Computed values

DFT (PBE) run on cubic LuYCo4 in F-43m, No. 216, +1% uniaxial deformation along [110] finished: crystal density = 9.193 g/cm^3, average nearest-neighbor distance = 2.646 Å, shortest center-to-vertex distance in the Y coordination polyhedron = 2.933 Å, longest Y–neighbour distance in the first coordination sphere = 3.089 Å, average transverse strain = -0.373 %
PBE+U run on orthorhombic CuCo7V4O16 in Pmm2, No. 25 finished: a-axis length = 6.027 Å, lattice constant b = 6.062 Å, lattice parameter c = 8.395 Å
DFT (PBEsol) run on orthorhombic NiCu2Sn in Pmmn, No. 59 finished: D(E) averaged from about 0.2 eV below to about 0.2 eV above EF = 0.422 states/eV per atom
DFT (PBEsol) run on MoGaAs in I4mm, -1.6% biaxial strain in the (110) plane finished: calculated band gap = 0.0 eV
DFT (PBEsol) run on Ba2NiWO6 in Fm-3m, +4.5% shear strain between [110] and [001] finished: highest spin moment of any atom = 1.590 μ_B, energy relative to the unstrained structure = 7.080 meV/atom, tangential stress = 3.904 GPa [observed: unstrained Ba2NiWO6 (perovskite, Fm-3m): ordered moment = 2.3 μB (for Ni, neutron diffraction)]
DFT-LDA run on rhombohedral CdAl in R-3m, No. 166 (remark: doubtful) finished: mean Fermi velocity ⟨vF⟩ = 13.59 10⁵ m/s
MS2 run on rhombohedral potassium germanium triiodide (KGeI3) in R3m, No. 160 finished: calculated band gap = 1.0 eV
DFT (PBE) run on monoclinic SnGe2Si3N8 in Pm, No. 6 finished: heat of formation = -0.4 eV per atom
DFT (PBE) run on spherocobaltite (cobalt(II) carbonate), +3% uniaxial deformation along [0001] finished: average transverse strain = -0.616 %
DFT (PBE) run on trigonal Pb2HgSe3 in P-3m1, No. 164 (remark: doubtful: the cell is unstable against strain in DFT) finished: elastic stiffness constant C11 = 55.64 GPa, elastic stiffness constant C12 = 55.46 GPa, elastic stiffness constant C13 = 38.36 GPa, elastic stiffness constant C33 = 68.09 GPa, elastic stiffness constant C44 = -10.01 GPa
DFT-LDA run on cubic La2MnNiO6 in Fm-3m, No. 225 finished: total magnetic moment per atom = 0.5 μ_B/atom [observed: La2MnNiO6 (P21/c): saturation moment per atom = 0.424 μB (polycrystal, magnetisation at 5 K and 5 T)]
DFT (PBEsol) run on tetragonal TiNiZn2 in P4/mmm, No. 123 finished: a-axis length = 2.861 Å, lattice parameter c = 6.444 Å, crystal density = 7.472 g/cm^3, average nearest-neighbor distance = 2.525 Å